Compound & Space group & System & Theory & Remark & Calculated energy gap [eV] & observed \\
\hline
Sn2ZrS4Te2 & No. 164 & -2.25% uniaxial strain along [11-20] & rev-vdW-DF2 & - & 0.00 & - \\
V3Cr3Ge2 & No. 155 & - & r2SCAN & - & 0.00 & - \\
NbRu3O8 & No. 12 & at 5 GPa & PBEsol & - & 0.00 & - \\
Hg4CdSe4Te & No. 44 & - & HSEsol & - & 0.00 & - \\
WRu4NiAl2 & No. 166 & - & optB88-vdW & - & 0.00 & - \\
spinel cadmium aluminate & - & at 4 GPa & GLLB-SC & - & 5.17 & - \\
SrAu2GeO4 & I222 & - & evGW0@r2SCAN & - & 1.59 & - \\
SrCa2Cr3Ni3P6 & F222 & at 9 GPa & LAK & - & 0.00 & - \\
Au3Ni4 & C2/m & spins ferromagnetic & PBEsol & - & 0.00 & - \\
silica (SiO2) & No. 180 & - & GW (G₀W₀@HSE06) & - & 9.26 & SiO2 (phase not stated): band gap = 9.0 eV (300 K) \\
NiGeO3 & No. 148 & R-3 order with 62% unlike pairs & N12 & not the ground state & 0.00 & - \\
In2Ga2N3As & No. 156 & -1.6% uniaxial strain along [0001] & r2SCAN & - & 0.00 & - \\
silver arsenate (Ag3AsO4) & No. 161 & +0.5% uniaxial strain along [11-20] & CAM-B3LYP & - & 4.49 & unstrained Ag3AsO4 (P-43n): band gap = 1.55 eV (powder, diffuse reflectance) \\
Li2HgSnS2Te2 & No. 5 & - & HSE06 & - & 1.90 & - \\
Hf8Ta & I4/mmm & - & PBEsol & - & 0.00 & - \\
In2Ga2AsSb3 & R-3m & on the lattice of In2Ga2PSb3 & HSE12s & - & 0.00 & - \\